crystal & symmetry & system & experimental value & theory & remark & result \\
\hline
BaSnO2 & P4/nmm & on the lattice of PbSnO2 & - & rev-vdW-DF2 & - & hole mass (harmonic mean over directions) 0.720 m_e; elastic constant C11 73.02 GPa; elastic constant C12 76.64 GPa; elastic constant C13 33.01 GPa; elastic constant C33 29.68 GPa \\
ReSSe & - & isolated sheet, on the lattice of WSSe & - & DFT-LDA & doubtful & work function 4.50 eV \\
cubic zinc indium sulfide & No. 227 & - & band gap 2.4 eV (spinel, 80 K, photoluminescence and resonant Raman) & GGA-PBE & - & calculated band gap 1.65 eV \\
cubic MnFe & No. 221 & - & - & WC & - & calculated band gap 0.00 eV \\
cadmium iodide & - & isolated sheet, +0.8% biaxial strain in its plane & - & PBE+D3 & - & ionization energy 6.37 eV \\
rhombohedral PtAu & No. 166 & - & - & GGA-PBEsol & - & lattice constant a 2.808 Å; lattice constant c 14.01 Å; density 20.42 g/cm³; mean distance to the nearest neighbour 2.808 Å; shortest distance from Au to another atom 2.808 Å \\
TiNb4C2N3 & R3m & - & - & PET-MAD-S 1.6 (machine-learned potential) & - & volume 10.9 Å³/atom \\
rhombohedral CsKPtCl3Br3 & No. 160 & - & - & GGA-PBE & - & bulk modulus 8 GPa \\
Ta5Cr3Al2C6 & P3m1 & +3% biaxial strain in the (0001) plane & - & GGA-PBE & - & volume 12.4 Å³/atom \\
Cu2O & Pn-3m & - & - & PET-OMat-S (machine-learned potential) & - & lowest optical phonon at the zone centre (negative if imaginary) 43.54 cm⁻¹ \\
B2 RuTi & No. 221 & - & a = 3.067 Å (B2) & GGA-PBE & - & density 8.467 g/cm³; mean distance to the nearest neighbour 2.667 Å; lattice constant a 3.080 Å; mean distance from the Ti site to its 8 nearest neighbours 2.667 Å \\
tetragonal Ca3MnReSe7 & No. 107 & - & - & GGA-PBE & - & density of states within about 0.4 eV of the Fermi level 0.485 states/eV per atom; spin polarisation near the Fermi level 0.27 %; largest spin moment on one atom 3.799 μB \\
monoclinic GeSi3 & No. 5 & - & - & GGA-PBEsol & - & lowest optical phonon at the zone centre (negative if imaginary) 85.29 cm⁻¹ \\
monoclinic trinickel tetraselenide & - & - & volume 16.79 Å³/atom (diffraction) & SevenNet-0 (machine-learned potential) & - & volume 16.9 Å³/atom \\
trigonal Al3P2Sb & No. 156 & - & - & GGA-PBE & - & volume 23.7 Å³/atom \\
Cu2InAlO4 & P2/m & - & - & SevenNet-l3i5+D3(BJ) (machine-learned potential) & - & volume 11.9 Å³/atom \\